{"formula": "orthorhombic zirconium digermanide", "sg": "Fddd, No. 70", "xc": "r2SCAN", "elastic shear modulus [GPa]": 87, "Young's modulus E [GPa]": 210}
{"formula": "tetragonal InKTe2", "sg": "I4/mcm, No. 140", "xc": "r2SCAN+rVV10", "ΔEf [eV per atom]": -0.88}
{"formula": "monoclinic Ir2Mn5", "sg": "C2/m, No. 12", "xc": "r2SCAN", "elastic shear modulus [GPa]": 94, "Young's modulus E [GPa]": 230}
{"formula": "triclinic Ga7MnSi8O28", "sg": "P1, No. 1", "xc": "r2SCAN", "density [g cm⁻³]": 4.19, "energy relative to competing phases [meV/atom]": 41, "cohesive energy of the solid [eV per atom]": 5.74}
{"formula": "CdIn4Sb4Se", "sg": "R3m", "xc": "r2SCAN", "magnetic moment per atom [μB/atom]": 0.00}
{"formula": "AlHf4N3", "sg": "P63/mmc", "xc": "r2SCAN+rVV10", "volume [Å³/atom]": 13.5}
{"formula": "monoclinic ordered AgAlTe0.5Se1.5", "sg": "C2, No. 5", "xc": "HSE06", "computed min. direct gap [eV]": 2.20, "bandgap calculated with spin–orbit coupling (SOC) [eV]": 2.11}
{"formula": "tetragonal ordered Cd0.2Zn0.8S", "sg": "I-4, No. 82", "xc": "HSE06+D3", "computed Eg [eV]": 3.13, "measured": "Cd0.2Zn0.8S (alloy, F-43m): band gap = 3.25 eV (film, 190 nm, optical absorption)"}
{"formula": "(1 1 2) tetragonal Hg5PdPr surface", "sg": "P4/mmm, No. 123", "xc": "r2SCAN", "E_vac − EF [eV]": 3.67}
{"formula": "ZnTe", "sg": "F-43m", "xc": "r2SCAN+rVV10", "particle elongation (Gibbs–Wulff construction)": 1, "flatness of the Wulff construction": 1, "area fraction of the dominant facet family in the Wulff shape [%]": 98, "weighted surface energy γ̄ (Wulff shape) [J/m²]": 0.447, "energy of formation for a particle 5 nanometres in size [eV per atom]": -0.431, "sphericity of the Wulff shape": 0.91, "measured": "surface energy = 0.56 J/m² ((110) face, fracture energy, fracture experiments)"}
{"formula": "La6Ge2SbTe3", "sg": "C2/m", "case": "(11-2) surface", "xc": "r2SCAN+rVV10", "surface formation energy [J/m²]": 0.69}
{"formula": "(20-21) trigonal Sn6PdSr2 surface", "sg": "P-3m1, No. 164", "xc": "r2SCAN", "surface formation energy [J/m²]": 0.45}
{"formula": "triclinic OsCd16Hg7Se16S8", "sg": "P1, No. 1", "xc": "r2SCAN", "maximum local magnetic moment [μ_B]": 0.85, "saturation magnetic polarisation Js [T]": 0.00, "absolute spin polarisation at the Fermi level [%]": 0.00, "magnetic energy difference ΔE = E_other − EFM (lowest-energy other order) [meV per magnetic atom]": -9}
{"formula": "LiBS2", "sg": "I-42d", "xc": "GLLB-SC", "computed minimum direct gap minus fundamental gap from GLLB-SC [eV]": 0.00}
{"formula": "monoclinic Pt3FeSb8", "sg": "P2/m, No. 10", "xc": "r2SCAN", "volume [Å³/atom]": 23.2}
{"formula": "orthorhombic thallium pentaphosphide", "sg": "Pmc2_1, No. 26", "xc": "r2SCAN", "density [g cm⁻³]": 4.18, "energy relative to competing phases [meV/atom]": -13, "cohesive energy of the solid [eV per atom]": 3.24}